Calculated properties

DFT (LDA) predicts that CoNiBe2 in Fm-3m has a volume of 8.2 Å³ per atom.
Experiment gives CsGdZnTe3 (Cmcm) a volume of 35.98 Å³/atom (153 K, diffraction). r2SCAN+rVV10 gives CsGdZnTe3 in Cmcm a volume of 36.0 Å³ per atom.
r2SCAN+rVV10 gives Bi2ZnTe4 in R3m a volume of 33.7 Å³ per atom.
DFT-r2SCAN gives TlOF in Pca21 a volume of 13.9 Å³ per atom.
r2SCAN+U+rVV10 predicts that LiNiO2 in P-1 has a volume of 8.2 Å³ per atom.
DFT-r2SCAN gives ScIr3B2 in P6/mmm a volume of 12.8 Å³ per atom.
DFT-r2SCAN predicts that NaTi2Cd2C in P6_3/mmc has a volume of 17.8 Å³ per atom.
DFT-r2SCAN gives ScMoB4 in P6/mmm a volume of 9.2 Å³ per atom.
r2SCAN+U predicts that CrAsO4 in P-42_1m has a volume of 9.5 Å³ per atom.
In the lab, NaBF4 (Cmcm) shows a volume of 12.11 Å³/atom (diffraction). DFT-r2SCAN gives NaBF4 in I-4 a volume of 12.2 Å³ per atom.
r2SCAN+D3 gives HgIF in P4/nmm a volume of 22.9 Å³ per atom.
r2SCAN+rVV10 predicts that stannite-type CuZn2InS4 has a volume of 20.1 Å³ per atom.